First-principles data

With DFT-PBEsol, we obtain for TlKGe$_2$H$_6$ (space group Pm, monoclinic) a bulk modulus B$_0$ of 13 GPa. Calculations on SeO$_2$ (space group P4$_2$/mbc, tetragonal) with G0W0+BSE yield a lowest direct exciton binding energy of 0.973 eV, an E$_X$ (lowest bright state) of 4.826 eV, a threshold energy for strong absorption (10 per micrometer) of 4.659 eV, a R at 589 nm of 13.06 % and a refractive index n (λ = 589 nm) of 2.131. As measured, it has a refractive index of 1.76 (at 589 nm). Calculations on ZnNaSeH (space group R-3m, rhombohedral) with DFT-r2SCAN yield an E$_f$ of -0.71 eV atom⁻¹. With GW (G0W0 from r2SCAN), we obtain for cadmium lead oxide (Cd$_3$Pb$_5$O$_8$) (space group Cm, monoclinic) a calculated energy gap of 2.60 eV. Calculations on intermetallic CoPt$_3$Fe$_{12}$ (space group P4/mmm, tetragonal) with PET-OMat-S (machine-learned potential) yield an average volume per atom of 12.7 Å³/atom. With DFT-PBEsol, we obtain for ruthenium cadmium phosphide (Ru$_6$Cd$_5$P) (space group Immm, orthorhombic) (at 20 GPa) a net magnetic moment μ of 0.00 μB per atom. With SCAN+rVV10, we obtain for scandium indium sulfide (ScInS$_2$) (space group R-3m, rhombohedral) a CBM effective mass of 0.87 m0. With PET-MAD-S 1.6 (machine-learned potential), we obtain for Nb$_9$AsO$_{25}$ (space group P4/n, tetragonal) (-3% uniaxial strain along [110]) an average volume per atom of 13.3 Å³/atom. Calculations on VOF$_3$ (space group Aem2, orthorhombic) with vdW-DF3-opt1 yield an average volume per atom of 12.3 Å³/atom. Experimentally, VOF3 (P21/c) has a volume of 13.02 Å³/atom (183 K, diffraction). With RPA@r2SCAN, we obtain for intermetallic InAlBi$_2$ (space group Cm, monoclinic) (remark: doubtful: it includes the strain energy of another functional's geometry) a configurational energy (I-42d ordering taken as zero) of 7.248 meV atom⁻¹. Calculations on intermetallic InBi (space group P4/nmm, tetragonal) (-1.2% biaxial strain in the (100) plane) with PET-OMat-S (machine-learned potential) yield an average volume per atom of 31.2 Å³/atom. In experiments on unstrained InBi (P4/nmm), the volume is 29.88 Å³/atom (diffraction). Calculations on Y3Ru2Zn4 (space group C2/m) (+3% biaxial strain in the (001) plane) with PET-OMat-S (machine-learned potential) yield an average volume per atom of 20.3 Å³/atom. Calculations on MoReS4 (space group P-3m1) with rev-vdW-DF2 yield an average volume per atom of 17.7 Å³/atom. With PET-OMat-S (machine-learned potential), we obtain for barium copper arsenide (BaCu$_4$As$_2$) (space group R-3m, rhombohedral) (+1.6% biaxial strain in the (0001) plane, other dimensions held) a strain energy of 5.395 meV atom⁻¹ and an average in-plane stress (σ$_{xx}$ + σ$_{yy}$)/2 (tensile > 0) of 2.878 GPa. Calculations on Ti2SiN (space group R-3m) with r2SCAN+SOC yield a density of states N(E) averaged over approximately E$_F$ ± 0.2 eV of 0.645 states/eV per atom and an average v$_F$ of 4.247 10⁵ m/s. With r2SCAN+rVV10, we obtain for intermetallic Fe$_6$In$_2$SnPb$_3$ (space group Imm2, orthorhombic) (at 9 GPa) (remark: not the ground state) a density of states N(E) averaged over approximately E$_F$ ± 0.4 eV of 0.479 states/eV per atom, a spin polarisation in the vicinity of the Fermi level of -26.32 % and a maximum site-projected spin moment of 2.442 μB. Calculations on intermetallic PdAuIn$_2$ (space group P-3m1, trigonal) with DFT-PBEsol yield a density of states N(E) averaged over approximately E$_F$ ± 0.2 eV of 0.406 states/eV per atom, an average v$_F$ of 9.459 10⁵ m/s, a modulus of rigidity (Hill average) of 15.72 GPa, a polycrystalline Young's modulus (Hill) of 44.79 GPa, an elastic tensor component C$_{11}$ of 104.5 GPa and an elastic tensor component C$_{12}$ of 98.87 GPa. With MACE-MPA-0 (machine-learned potential), we obtain for NbTaPbBaO$_6$ (space group F-43m, cubic) a bulk modulus B$_0$ of 166 GPa. With DFT (LDA), we obtain for thiogallate-type Al$_2$CdSe$_4$ (+1.6% biaxial strain in the (001) plane, other dimensions held) a strain energy of 3.273 meV atom⁻¹ and an average in-plane stress (σ$_{xx}$ + σ$_{yy}$)/2 (tensile > 0) of 1.292 GPa. With DFT-r2SCAN, we obtain for intermetallic Ag$_5$PdAl$_9$ (space group R3, rhombohedral) (+1.2% biaxial strain in the (10-10) plane) an average volume per atom of 17.5 Å³/atom. With rVV10, we obtain for Sn4ZrSTe9 (space group Cm) an average volume per atom of 32.5 Å³/atom. Calculations on lithium manganese arsenide (LiMnAs) (space group P4/nmm, tetragonal) with DFT-HSE06 (remark: not the ground state) yield a density of states N(E) averaged over approximately E$_F$ ± 0.2 eV of 0.282 states/eV per atom and a spin polarisation in the vicinity of the Fermi level of -0.76 %. Calculations on calcium yttrium molybdenum oxide (Ca$_3$Y$_2$MoO$_9$) (space group P-3m1, trigonal) with PET-OMat-S (machine-learned potential) yield a lowest optical phonon frequency at Γ (imaginary shown as negative) of -173.3 cm^-1. Calculations on Cd$_3$SnSTe$_3$ (space group P3m1, trigonal) (-0.8% biaxial strain in the (11-20) plane) with DFT-r2SCAN yield an average volume per atom of 33.7 Å³/atom. With DFT-r2SCAN, we obtain for intermetallic Ru$_5$InAl$_4$ (space group P4/mmm, tetragonal) a ρ of 8.694 g/cm3, an average nearest-neighbor distance of 2.607 angstrom, an a-axis length of 3.016 angstrom, a c of 15.29 angstrom and a mean first-shell distance at the Ru site of 2.701 angstrom. With DFT-HSE06, we obtain for Li$_3$Ba$_2$Se$_2$Te$_2$ (space group I4/mmm, tetragonal) a calculated energy gap of 0.00 eV. Calculations on intermetallic Pd$_4$AuCuSn$_4$ (space group Pm, monoclinic) with r2SCAN+SOC (remark: doubtful: it includes the strain energy of another functional's geometry) yield an E$_f$ of -0.33 eV atom⁻¹. With r2SCAN+D3(BJ), we obtain for In$_2$Sr$_3$O$_4$Te$_2$ (space group R-3m, rhombohedral) (at 6 GPa) (remark: doubtful: it relaxed to a cell whose proportions differ from the given one's by over 8%) a density of states N(E) averaged over approximately E$_F$ ± 0.4 eV of 0.230 states/eV per atom. Calculations on zirconium nickel germanide (ZrNiGe) (space group Pnma, orthorhombic) with OFR2 yield a calculated energy gap of 0.00 eV. Calculations on C$_{12}$H$_6$Se$_6$ (space group C2/c, monoclinic) with r2SCAN+D3(BJ) yield a calculated direct band gap of 1.125 eV. Calculations on Sr$_2$CN$_2$F$_2$ (space group P-3m1, trigonal) with DFT-PBEsol (remark: doubtful) yield a directionally averaged hole effective mass (harmonic mean) of 6.041 m0. Calculations on Ta8Ru3In (space group P4/mmm) with DFT-HSE06 yield a calculated energy gap of 0.00 eV.